ZrWMo2 in Fm-3m by DFT (PBEsol) → B$_0$ 232 GPa
trigonal PbPtAsO$_6$ in P312, No. 149 by MACE-MPA-0 (machine-learned potential) → B$_0$ 73 GPa
orthorhombic SnGa$_2$AuSr in Imm2, No. 44 by SevenNet-l3i5 (machine-learned potential) → B$_0$ 54 GPa
trigonal VNb$_3$Ta$_2$C$_3$ in P3m1, No. 156 by PET-OMAD-S (machine-learned potential) → B$_0$ 206 GPa
tetragonal NiMg$_5$ in P4/mmm, No. 123 by EAM (force field) (remark: doubtful: it relaxed to a cell whose proportions differ from the given one's by over 8%) → B$_0$ 46 GPa
trigonal Ga$_3$BP$_3$Sb in P3m1, No. 156 by HSE06 hybrid DFT → B$_0$ 82 GPa
TiMo3CN in Imm2 by SevenNet-0 (machine-learned potential) → B$_0$ 222 GPa
tetragonal Ag$_2$BeGeS$_4$ in I-42m, No. 121 by DFT (PBEsol) → B$_0$ 74 GPa
rhombohedral AgCa$_2$LiCl$_6$ in R3, No. 146 by DFT (PBEsol) → B$_0$ 34 GPa
monoclinic Bi$_2$Ti$_4$SbAs$_5$ in Pm, No. 6 by DFT (PBEsol) → B$_0$ 108 GPa
Mn5Fe3N2 in I4/mmm by MACE-MPA-0 (machine-learned potential) → B$_0$ 156 GPa
tetragonal Fe$_7$MnN$_2$ in I4/mmm, No. 139 by MACE-MPA-0 (machine-learned potential) → B$_0$ 207 GPa
trigonal Rh$_3$ZrY$_2$ in P-3m1, No. 164 by PET-OMat-S (machine-learned potential) → B$_0$ 121 GPa
orthorhombic Al$_5$PAsSb$_3$ in Imm2, No. 44 by PET-OMAD-S (machine-learned potential) → B$_0$ 59 GPa
trigonal SnZrHfC in P-3m1, No. 164 by PET-OMat-S (machine-learned potential) → B$_0$ 132 GPa
tetragonal PtCaSiN in P4/nmm, No. 129 by DFT (PBEsol) → B$_0$ 134 GPa
triclinic CsPOBrCl$_3$ in P1, No. 1 by PET-OMAD-S (machine-learned potential) → B$_0$ 7 GPa
halite (NaCl) by DFT (PBEsol) → B$_0$ 26 GPa; vs lab value: bulk modulus = 25 GPa (rocksalt, adiabatic)
trigonal BaSi$_2$ in P-3m1, No. 164 by r2SCAN meta-GGA → B$_0$ 55 GPa; vs lab value: BaSi2 (Pnma): bulk modulus = 27.94 GPa (powder, high-pressure X-ray diffraction)
tetragonal CdNa$_2$SiSe$_4$ in I-42m, No. 121 by MACE-MPA-0 (machine-learned potential) → B$_0$ 26 GPa
trigonal Sn$_2$ZrBa$_3$O$_9$ in P-3m1, No. 164 by PET-MAD-S 1.6 (machine-learned potential) → B$_0$ 155 GPa
Eu2Pd3 in Immm by DFT (PBEsol) → B$_0$ 86 GPa
orthorhombic CrRbKH$_5$ in Pmmm, No. 47 by DFT (PBEsol) (remark: not the ground state) → B$_0$ 21 GPa
orthorhombic GaAgSc in Imm2, No. 44 by PET-OMat-S (machine-learned potential) → B$_0$ 82 GPa
tetragonal CuNi$_2$Co in P4/mmm, No. 123 by HSE06 hybrid DFT → B$_0$ 165 GPa
D03 Mg3Y in Fm-3m by PET-OMAD-S (machine-learned potential) → B$_0$ 39 GPa
trigonal MoWN$_2$ in P3m1, No. 156 by HSE06 hybrid DFT → B$_0$ 309 GPa
MgLaCuZn in F-43m by SevenNet-l3i5 (machine-learned potential) → B$_0$ 60 GPa
tetragonal GaNiRu$_2$ in P4/mmm, No. 123 by r2SCAN meta-GGA → B$_0$ 252 GPa
hexagonal ZnCdRb$_2$P$_2$ in P-6m2, No. 187 by PET-MAD-S 1.6+D3(BJ) (machine-learned potential) → B$_0$ 39 GPa
trigonal Sr$_2$H$_3$Br in P-3m1, No. 164 by BLYP → B$_0$ 32 GPa
tetragonal NiRu$_2$ in I4/mmm, No. 139 by PET-OMat-S (machine-learned potential) → B$_0$ 245 GPa